| formula | space group | theory | bulk modulus [GPa] | experiment |
|---|---|---|---|---|
| rocksalt YTe | Fm-3m, #225 | hybrid DFT (HSE06) | 67 | bulk modulus = 67 GPa (powder, high-pressure energy-dispersive XRD) |